Calculated properties

CoPtSi (F-43m) was studied in WC, where its density of states within about 0.2 eV of the Fermi energy equals 0.487 states/eV per atom and its average electron speed at the Fermi level equals 5.940 10⁵ m/s.
TaNbN (Cm) was studied in LDA, where its density of states within about 0.2 eV of the Fermi energy equals 0.368 states/eV per atom.
Ba2MnMoO6 (Fm-3m) (at 4 GPa) was studied in LDA, where its density of states within about 0.2 eV of the Fermi energy equals 0.343 states/eV per atom, its spin polarisation near the Fermi level equals 18.99 % and its largest on-site spin moment equals 3.561 Bohr magnetons. In experiments on Ba2MnMoO6 (Fm-3m) at ambient pressure, the ordered moment is 3.87 μB (for Mn, 1.5 K, neutron powder diffraction).
Br2N2NbSc (P-6m2) was studied in PBEsol, where its density of states within about 0.2 eV of the Fermi energy equals 0.727 states/eV per atom.
Within PBE, VGeSi (I4mm) is found to have a density of states within about 0.2 eV of the Fermi energy of 0.415 states/eV per atom.
Within LDA, iron trichloride (P6_3/mcm) is found to have a density of states within about 0.2 eV of the Fermi energy of 0.720 states/eV per atom, a spin polarisation near the Fermi level of -99.16 % and a largest on-site spin moment of 0.939 Bohr magnetons. In experiments on FeCl3 (R-3), the ordered moment is 4.3 μB (for Fe, 4.2 K, neutron diffraction).
Within PBE, Bi2SnZn (R3m) (+3% shear strain between [11-20] and [0001]) is found to have a density of states within about 0.2 eV of the Fermi energy of 0.170 states/eV per atom, an average electron speed at the Fermi level of 5.656 10⁵ m/s, an E_strain of 1.080 meV/atom and a τ of 0.277 GPa.
Within PBE, Nb3Ru4Ti (P4/mmm) (-3.6% biaxial strain in the (001) plane, other dimensions held) is found to have a density of states within about 0.2 eV of the Fermi energy of 1.072 states/eV per atom, an E_strain of 70.58 meV/atom and an average in-plane stress (σ_xx + σ_yy)/2 (tensile > 0) of -20.73 GPa.
cubic tantalum(IV) carbide (-1.5% uniaxial strain along [001]) was studied in revPBE, where its density of states within about 0.2 eV of the Fermi energy equals 0.322 states/eV per atom, its average electron speed at the Fermi level equals 9.408 10⁵ m/s, its E_strain equals 6.174 meV/atom and its uniaxial tensile stress (negative in compression) equals -11.39 GPa.
Within PBE, Ta2Se5 (Cmmm) is found to have a density of states within about 0.2 eV of the Fermi energy of 0.605 states/eV per atom.
Within AM05, AgPd (P3m1) (-1.2% biaxial strain in the (11-20) plane) is found to have a density of states within about 0.2 eV of the Fermi energy of 0.695 states/eV per atom, an average electron speed at the Fermi level of 4.369 10⁵ m/s, an E_strain of 3.030 meV/atom and an average in-plane stress (σ_xx + σ_yy)/2 (tensile > 0) of -2.671 GPa.
Within PBEsol, C2Zr3 (P6_3/mmc) is found to have a density of states within about 0.2 eV of the Fermi energy of 0.237 states/eV per atom.
NbMoN2 (P-3m1) was studied in PBE, where its density of states within about 0.2 eV of the Fermi energy equals 0.384 states/eV per atom and its average electron speed at the Fermi level equals 6.146 10⁵ m/s.
SiC (P63/mmc) was studied in PBE, where its density of states within about 0.2 eV of the Fermi energy equals 0.118 states/eV per atom.
SrCu2As2 (P-3m1) was studied in r2SCAN, where its density of states within about 0.2 eV of the Fermi energy equals 0.665 states/eV per atom.
Within r2SCAN, Al2NiRh (P4/mmm) (at 6 GPa) is found to have a density of states within about 0.2 eV of the Fermi energy of 0.391 states/eV per atom and an average electron speed at the Fermi level of 4.991 10⁵ m/s.
ordered Hf0.5Zr0.5N (P4/mmm) was studied in rev-vdW-DF2, where its density of states within about 0.2 eV of the Fermi energy equals 0.297 states/eV per atom and its average electron speed at the Fermi level equals 10.55 10⁵ m/s.
MoO6Re (P4mm) (+2% uniaxial strain along [100]) was studied in LDA, where its density of states within about 0.2 eV of the Fermi energy equals 0.161 states/eV per atom.
PbSiSn2 (R3m) (on the lattice of Sn2GeSi) was studied in LDA, where its density of states within about 0.2 eV of the Fermi energy equals 0.085 states/eV per atom.
Within PBEsol, Al2CuPt (P2/m) (+3% biaxial strain in the (001) plane, other dimensions held) is found to have a density of states within about 0.2 eV of the Fermi energy of 0.343 states/eV per atom, an average electron speed at the Fermi level of 7.185 10⁵ m/s, an E_strain of 26.67 meV/atom and an average in-plane stress (σ_xx + σ_yy)/2 (tensile > 0) of 9.476 GPa.
Within PBEsol, Al2NbRu4Ti (R-3m) is found to have a density of states within about 0.2 eV of the Fermi energy of 0.556 states/eV per atom.
Within LDA, AlBrCuN (R3m) is found to have a density of states within about 0.2 eV of the Fermi energy of 0.380 states/eV per atom and an average electron speed at the Fermi level of 3.222 10⁵ m/s.
AuCoGe4Ni2 (Pm) was studied in PBE, where its density of states within about 0.2 eV of the Fermi energy equals 0.337 states/eV per atom.
Within PBE, gadolinium hexaboride (Pm-3m) (remark: doubtful) is found to have a density of states within about 0.2 eV of the Fermi energy of 0.283 states/eV per atom and a spin polarisation near the Fermi level of -68.07 %.
fcc cobalt metal was studied in PBEsol, where its density of states within about 0.2 eV of the Fermi energy equals 1.135 states/eV per atom, its average electron speed at the Fermi level equals 3.794 10⁵ m/s, its spin polarisation near the Fermi level equals -73.36 %, its Hill shear modulus equals 119.0 GPa, its Hill-averaged Young's modulus equals 307.3 GPa and its single-crystal elastic constant C11 equals 341.3 GPa. In the lab, Co (Fm-3m) shows a Young's modulus of 199.7 GPa (β (fcc), 298 K) and a C11 of 225 GPa (298 K). In the lab, Co (P63/mmc) shows a shear modulus of 80 GPa (298 K).
Within LDA (VWN), CaPb2Zn2 (P4/nmm) is found to have a density of states within about 0.2 eV of the Fermi energy of 0.287 states/eV per atom.
Co3GeSi2Ti3 (P-62m) (at 6 GPa) was studied in PBE, where its density of states within about 0.2 eV of the Fermi energy equals 0.737 states/eV per atom.
NbSe2Te2W (P3m1) (+3% biaxial strain in the (0001) plane) was studied in LDA, where its density of states within about 0.2 eV of the Fermi energy equals 0.576 states/eV per atom.
Within PBE, PtNi5Al2 (R-3m) (at 6 GPa) is found to have a density of states within about 0.2 eV of the Fermi energy of 0.740 states/eV per atom.
Within PBE, rutile molybdenum(IV) oxide (+1.2% uniaxial strain along [001]) (remark: doubtful) is found to have a density of states within about 0.2 eV of the Fermi energy of 0.269 states/eV per atom and a spin polarisation near the Fermi level of 73.83 %.
Within WC, LuMg3 (Pm-3m) is found to have a density of states within about 0.2 eV of the Fermi energy of 0.798 states/eV per atom and an average electron speed at the Fermi level of 5.240 10⁵ m/s.
Li2ScTa (Pmm2) (+1.5% uniaxial strain along [100]) was studied in PBE (remark: doubtful: the average over energy may be far from the value at the Fermi level itself, and can even change the other way), where its density of states within about 0.2 eV of the Fermi energy equals 0.735 states/eV per atom.